Q: What does DFT (LDA) give for berndtite (tin disulfide) (P-3m1, trigonal)?
A: The hole mass (harmonic mean over directions) is 0.645 m_e.

Q: What does DFT (r2SCAN) give for SnGeSb4Te8 (Cm, monoclinic) (remark: doubtful: it includes the strain energy of another functional's geometry)?
A: The energy of formation is -0.1 eV/atom.

Q: What does DFT (PBEsol) give for Ba2Sr2BiSb (Imm2, orthorhombic)?
A: The volume is 40 Å³/atom.

Q: What does DFT (PBE) give for the (001) face of TiGeSi (C2/c, monoclinic) (t_film = 4.4 Å)?
A: The work function is 3.9 eV.

Task: estimate the DFT (PBEsol) result for the (100) surface of TiSiO4 (Pmn21) (5.6 Å film) (remark: doubtful: a label or description may not fit the structure that was computed).
Answer: calculated band gap 3.2 eV

Q: What does DFT (PBE) give for the (100) face of molybdenum digermanide (Pnma, orthorhombic) (t_film = 9.5 Å) (remark: doubtful: it includes the strain energy of another functional's geometry)?
A: The surface energy is 1.8 J/m2.

Task: estimate the DFT (PBEsol) result for the (10-10) face of GaAl5N6 (P31m, trigonal) (t_film = 14.1 Å).
Answer: calculated smallest direct gap 2.940 eV

Task: estimate the HSE06+D3(BJ) result for In_Cd (next to 4 Te) in Mg2Cd2STe3 (Pmm2, orthorhombic) (1 out of 8).
Answer: calculated widest gap near the Fermi level 1.510 eV and largest spin moment on one atom 0.093 μB

Task: estimate the DFT (PBE) result for La_Y in Y2NP (R-3m, rhombohedral) (1 out of 14) (remark: doubtful: it includes the strain energy of another functional's geometry).
Answer: substitution energy 0.8 eV

Task: estimate the DFT (r2SCAN) result for Cu4BrCl3 (P-43m, cubic).
Answer: hole mass (harmonic mean over directions) 0.912 m_e, shear modulus (Hill average) 10.06 GPa, Young's modulus (Hill average) 28.46 GPa, highest zone-centre vibration of the computed cell 237.9 cm⁻¹, energy of mixing from CuCl and CuBr in the F-43m structure 2.317 meV/atom and Poisson's ratio (Hill average) 0.414

Q: What does hybrid DFT (HSE06) give for a freestanding sheet of TiPBr?
A: The calculated widest gap near the Fermi level is 2.252 eV and the calculated gap between filled and empty levels is 2.252 eV.

Task: estimate the TPSS result for Sr_K (10-fold site) in K4HgP2 (R-3m, rhombohedral) (1 out of 16).
Answer: calculated widest gap near the Fermi level 1.021 eV and calculated gap between filled and empty levels 0.000 eV

Task: estimate the DFT (PBEsol) result for the (100) face of GeSiO4 (Pmn21, orthorhombic) (t_film = 4.2 Å).
Answer: mean distance to the nearest neighbour 1.688 Å, distance between the film's outermost nuclei 4.825 Å and shortest distance between two atoms 1.526 Å

Q: What does DFT (r2SCAN) give for Ni3Fe (I4/mmm, tetragonal)?
A: The density of states within about 0.4 eV of the Fermi level is 0.767 states/eV per atom, the spin polarisation near the Fermi level is -63.64 % and the largest spin moment on one atom is 3.094 μB.
In experiments on Ni3Fe (Pm-3m), the ordered moment is 2.97 μB (for Fe, neutron diffraction).

Q: What does DFT (r2SCAN) give for the (100) face of BaBiO2Cl (Cmcm, orthorhombic) (t_film = 11.6 Å)?
A: The ionization energy is 6.2 eV.

Q: What does revPBE give for Nb substituting for Hf (next to 2 N and 4 O) in Hf3N2O3 (Cmcm) (1 in 12)?
A: The net spin moment of the cell is 1 μB and the largest spin moment on one atom is 0.700 μB.